Calculations on POFCl₂ (#14) with rVV10 yield an atomic volume of 21 A^3/atom.
With HSE, we obtain for Cd₂Zn₃O₅ (cadmium zinc oxide) (#8) (+2.4% axial strain in the [100] direction) an atomic volume of 14 A^3/atom.
Calculations on intermetallic BaPdZnIn (#160) with GGA-PBEsol yield an atomic volume of 26 A^3/atom.
With HSE, we obtain for SrGeSSe (P4/mmm) an atomic volume of 26 A^3/atom.
Experimentally, Ca3Ga3Si2TaO14 (P321) has a volume of 12.35 Å³/atom (diffraction). Calculations on langasite-type Ca₃Ga₃Si₂TaO₁₄ with GGA-PBEsol yield an atomic volume of 12 A^3/atom.
Calculations on Al₂B₄N₃P₃ (#21) with PET-OMAD-S (machine-learned potential) yield an atomic volume of 10 A^3/atom.
With PET-OMAD-S (machine-learned potential), we obtain for MgCdO₂ (magnesium cadmium oxide) (#166) an atomic volume of 11 A^3/atom.
With r²SCANh+SOC, we obtain for In₄PAsSb₂ (#160) (at p = 1.5 GPa) an atomic volume of 30 A^3/atom.
Calculations on PdNiSi₄ (palladium nickel silicide) (#166) with PET-OMat-S (machine-learned potential) (remark: doubtful: it relaxed to a cell whose proportions differ from the given one's by over 8%) yield an atomic volume of 15 A^3/atom.
With PET-MAD-S 1.6 (machine-learned potential), we obtain for AuCuIn4 (P4/mmm) (+0.5% biaxial strain in the (110) plane) an atomic volume of 22 A^3/atom.
Calculations on Ca2SnS4 (Pbam) with HISS yield an atomic volume of 23 A^3/atom.
With HSE, we obtain for Sc₄SbS₄ (#87) an atomic volume of 21 A^3/atom.
With GGA-PBEsol, we obtain for Ag3NiAl4 (P4/mmm) an atomic volume of 15 A^3/atom.
Calculations on intermetallic MgLa₂Y (#99) with GGA-PBEsol yield an atomic volume of 31 A^3/atom.
With vdW-DF3-opt1, we obtain for HgBeC₄N₄S₄ (#82) an atomic volume of 18 A^3/atom.
With r²SCAN+SOC, we obtain for Ta₂PdSi₂ (tantalum palladium silicide) (#71) an atomic volume of 15 A^3/atom.